| compound | space group | case | method | volume [Å³ per atom] | experiment |
|---|---|---|---|---|---|
| NiPdPb2O8 | Imm2 | - | PET-MAD-S 1.6 (machine-learned potential) | 11.8 | - |
| Pb2SnS3 | Pmmn | - | r2SCAN | 26.6 | - |
| Mg3P2O8 | Cmce | -1% biaxial strain in the (001) plane | PET-MAD-S 1.6 (machine-learned potential) | 9.7 | unstrained Mg3P2O8 (P21/c): volume 12.24 Å³/atom (296 K, diffraction) |
| PdN2F14 | I4/m | +3% biaxial strain in the (001) plane | HSE06+D3 | 13.3 | - |
| V2TiZr2N5 | R3m | - | PBEsol | 10.0 | - |
| Ti6C5S | C2/m | at 9 GPa | GFN1-xTB (tight binding) | 10.3 | - |
| La2ScO2 | I4/mmm | - | HSEsol+SOC | 27.1 | - |
| Rb2K2Mg2SnSi | Amm2 | - | MACE-MPA-0 (machine-learned potential) | 39.1 | - |
| Pt3Ni3PdSi2 | I-4m2 | at 6 GPa | PBEsol | 14.1 | - |
| Cd3MgS2Te2 | Pmm2 | +0.8% biaxial strain in the (100) plane | r2SCAN | 29.6 | - |
| Ti2CGe MAX phase | P63/mmc | - | LDA | 12.7 | - |
| BaRu2Ge2 | Fddd | at 1.5 GPa | r2SCAN | 21.3 | - |